formula; space group; experimental value; functional; result
LaBO3; Cmcm; -; r²SCAN; "pressure coefficient of the band gap dE_g/dP 40.0 meV/GPa; computed slope of Eg versus the natural logarithm of volume -5.84 eV; computed direct-gap volume deformation potential aV -5.75 eV; incompressibility K 146 GPa"
triclinic C₈H₂₀AlNO; P1̄, no. 2; -; r2SCAN+rVV10; "pressure coefficient of the band gap dE_g/dP 219 meV/GPa; computed slope of Eg versus the natural logarithm of volume -2.31 eV; computed direct-gap volume deformation potential aV -2.57 eV; incompressibility K 10.6 GPa"
orthorhombic Ba₂GdInSe₅; Cmc2₁, no. 36; -; r2SCAN+rVV10; "pressure coefficient of the band gap dE_g/dP -16.7 meV/GPa; computed slope of Eg versus the natural logarithm of volume 0.66 eV; computed direct-gap volume deformation potential aV 0.66 eV; logarithmic volume derivative of the magnetic moment 0.01; incompressibility K 39.4 GPa"
WTe3O12; P2; -; r²SCAN; "pressure coefficient of the band gap dE_g/dP 68.4 meV/GPa; computed slope of Eg versus the natural logarithm of volume -4.92 eV; computed direct-gap volume deformation potential aV -4.37 eV; incompressibility K 71.9 GPa"
monoclinic C₁₄H₈Cl₂O₂; P2/c, no. 13; -; r2SCAN+rVV10; "pressure coefficient of the band gap dE_g/dP -41.5 meV/GPa; computed slope of Eg versus the natural logarithm of volume 0.50 eV; computed direct-gap volume deformation potential aV 0.50 eV; incompressibility K 12.1 GPa"
orthorhombic NaMnF₃ (sodium manganese trifluoride); Pnma, no. 62; -; r2SCAN+U; "pressure coefficient of the band gap dE_g/dP 13.8 meV/GPa; computed slope of Eg versus the natural logarithm of volume -0.91 eV; computed direct-gap volume deformation potential aV -1.07 eV; logarithmic volume derivative of the magnetic moment 0.04; incompressibility K 66.2 GPa"
hexagonal YScO₃ (yttrium scandate); P6₃/mmc, no. 194; -; r²SCAN; "pressure coefficient of the band gap dE_g/dP 10.5 meV/GPa; computed slope of Eg versus the natural logarithm of volume -1.73 eV; computed direct-gap volume deformation potential aV -1.73 eV; incompressibility K 164 GPa"
tetragonal Ba₄SbAsO; I4mm, no. 107; -; r2SCAN+rVV10; "pressure coefficient of the band gap dE_g/dP -44.3 meV/GPa; computed slope of Eg versus the natural logarithm of volume 1.73 eV; computed direct-gap volume deformation potential aV 1.73 eV; incompressibility K 39.0 GPa"
Au2InAsSe4; P1; -; r2SCAN+rVV10; "pressure coefficient of the band gap dE_g/dP -307 meV/GPa; computed slope of Eg versus the natural logarithm of volume 5.58 eV; computed direct-gap volume deformation potential aV 3.36 eV; incompressibility K 18.2 GPa"
rhombohedral HgCdS₂; R3m, no. 160; -; r2SCAN+rVV10; "pressure coefficient of the band gap dE_g/dP 26.6 meV/GPa; computed slope of Eg versus the natural logarithm of volume -1.67 eV; computed direct-gap volume deformation potential aV -1.67 eV; incompressibility K 62.6 GPa"
NiSi64; P-43m; -; r²SCAN; "pressure coefficient of the band gap dE_g/dP -6.7 meV/GPa; computed slope of Eg versus the natural logarithm of volume 0.65 eV; incompressibility K 98.0 GPa"
triclinic C₁₃H₁₄AgClN₂O₄S₂; P1̄, no. 2; -; r2SCAN+rVV10; "pressure coefficient of the band gap dE_g/dP -106 meV/GPa; computed slope of Eg versus the natural logarithm of volume 1.18 eV; computed direct-gap volume deformation potential aV 1.14 eV; incompressibility K 11.1 GPa"
tetragonal Ba₃V₂O₇; I4/mmm, no. 139; -; r2SCAN+U; "pressure coefficient of the band gap dE_g/dP -26.0 meV/GPa; computed slope of Eg versus the natural logarithm of volume 3.01 eV; computed direct-gap volume deformation potential aV 2.50 eV; logarithmic volume derivative of the magnetic moment 0.52; incompressibility K 116 GPa"
monoclinic MnPSe₃ (manganese phosphorus triselenide); C2/m, no. 12; MnPSe3 (R-3): bulk modulus 35 GPa (powder, high-pressure XRD equation of state); r2SCAN+rVV10; "pressure coefficient of the band gap dE_g/dP -128 meV/GPa; computed slope of Eg versus the natural logarithm of volume 3.16 eV; computed direct-gap volume deformation potential aV 2.40 eV; logarithmic volume derivative of the magnetic moment 0.08; incompressibility K 24.7 GPa"
rhombohedral ZnO (zinc oxide); R3m, no. 160; ZnO (wurtzite, P63mc): pressure slope of the gap 23.6 meV/GPa (powder, A-exciton ground state, micron-size particles, optical absorption), bulk modulus 139 GPa (low-temperature limit); r²SCAN; "pressure coefficient of the band gap dE_g/dP 9.6 meV/GPa; computed slope of Eg versus the natural logarithm of volume -1.44 eV; computed direct-gap volume deformation potential aV -1.44 eV; incompressibility K 150 GPa"
rhombohedral FeAuF₆; R3̄, no. 148; -; r2SCAN+U; "pressure coefficient of the band gap dE_g/dP 35.2 meV/GPa; computed slope of Eg versus the natural logarithm of volume -0.77 eV; computed direct-gap volume deformation potential aV -1.09 eV; logarithmic volume derivative of the magnetic moment -0.08; incompressibility K 21.7 GPa"
Ca3P4; Fdd2; -; r²SCAN; "pressure coefficient of the band gap dE_g/dP -38.3 meV/GPa; computed slope of Eg versus the natural logarithm of volume 2.04 eV; computed direct-gap volume deformation potential aV 1.40 eV; incompressibility K 53.4 GPa"
monoclinic Ba₄YIr₃O₁₂; C2/m, no. 12; -; r²SCAN; "pressure coefficient of the band gap dE_g/dP -14.4 meV/GPa; computed slope of Eg versus the natural logarithm of volume 1.70 eV; computed direct-gap volume deformation potential aV 1.74 eV; logarithmic volume derivative of the magnetic moment 1.57; incompressibility K 119 GPa"
trigonal ZnSnTeO₆; P3̄1c, no. 163; -; r²SCAN; "pressure coefficient of the band gap dE_g/dP 37.1 meV/GPa; computed slope of Eg versus the natural logarithm of volume -4.84 eV; computed direct-gap volume deformation potential aV -5.13 eV; incompressibility K 130 GPa"
triclinic BaAg₂GaF₈; P1̄, no. 2; -; r²SCAN; "pressure coefficient of the band gap dE_g/dP 34.2 meV/GPa; computed slope of Eg versus the natural logarithm of volume -1.32 eV; computed direct-gap volume deformation potential aV -1.02 eV; logarithmic volume derivative of the magnetic moment -0.07; incompressibility K 38.5 GPa"
LiN3O4·2H2O; C2/c; -; r2SCAN+rVV10; "pressure coefficient of the band gap dE_g/dP -81.9 meV/GPa; computed slope of Eg versus the natural logarithm of volume 1.79 eV; computed direct-gap volume deformation potential aV 1.28 eV; incompressibility K 21.8 GPa"
orthorhombic Sr₄SbNTe; Cmcm, no. 63; -; r2SCAN+rVV10; "pressure coefficient of the band gap dE_g/dP -69.2 meV/GPa; computed slope of Eg versus the natural logarithm of volume 3.02 eV; computed direct-gap volume deformation potential aV 2.84 eV; incompressibility K 43.6 GPa"
orthorhombic CsBePO₄ (cesium beryllium phosphate); Pnma, no. 62; -; r²SCAN; "pressure coefficient of the band gap dE_g/dP 125 meV/GPa; computed slope of Eg versus the natural logarithm of volume -7.86 eV; computed direct-gap volume deformation potential aV -7.86 eV; incompressibility K 63.0 GPa"
orthorhombic Ca₂InGaTe₅; Cmc2₁, no. 36; -; r2SCAN+rVV10; "pressure coefficient of the band gap dE_g/dP -36.8 meV/GPa; computed slope of Eg versus the natural logarithm of volume 1.30 eV; computed direct-gap volume deformation potential aV 0.88 eV; incompressibility K 35.4 GPa"